First-principles data

francium selenide (Fr2Se3) in Cmc21, (1 1 0) surface, 13.0 Å thick film
functional: PBEsol
calculated direct gap Eg,dir: 0.974 eV

AtH4N in P-43m, (1 1 0) surface, 15.4 Å thick film
functional: r2SCAN+D3(BJ)
calculated direct gap Eg,dir: 2.872 eV

MgCd2Hg2S5 in I-4m2, (100) surface, 4.1 Å film
functional: r2SCAN+D4
calculated direct gap Eg,dir: 2.080 eV

tantalum tin oxide (Ta2SnO6) in C2/m, (1 1 0) surface, 3.5 Å thick film
functional: r2SCAN+rVV10
remark: doubtful: the cell's symmetry or starting geometry may have kept it from a lower structure
calculated direct gap Eg,dir: 2.836 eV

LuCoO3 perovskite in Pnma, (100) surface, 10.8 Å film
functional: TM
calculated direct gap Eg,dir: 0.516 eV

HfS4Se4Sn3 in Cm, nanosheet, 1 monolayer
functional: HSE06+D3
calculated direct gap Eg,dir: 1.345 eV

lead mercury telluride (Pb5HgTe6) in C2/m
functional: HSE06
remark: doubtful: the gap is so narrow that the bands may be crossed or inverted
calculated direct gap Eg,dir: 1.020 eV

MgTe2 in Pnnm, (010) surface, 17.6 Å film
functional: HISS+SOC
calculated direct gap Eg,dir: 1.647 eV

rubidium silver chloride (Rb2AgCl7) in C2/m, (0 1 0) surface, 6.9 Å thick film
functional: r2SCAN+D3(BJ)-ATM
calculated direct gap Eg,dir: 1.051 eV

Sr2AgBi intermetallic in Fm-3m
functional: HSE06
remark: doubtful: the gap is so narrow that the bands may be crossed or inverted
calculated direct gap Eg,dir: 0.035 eV

ε-InSe, nanosheet, 2L
functional: HSE06@PBE
calculated direct gap Eg,dir: 1.736 eV
measured: InSe (P-6m2): optical gap = 1.9 eV (film, 2 layers, 300 K, photoluminescence)

Se6TeTi2 in C2/m, nanosheet, 1 monolayer
functional: HSE06+D3(BJ)
calculated direct gap Eg,dir: 0.815 eV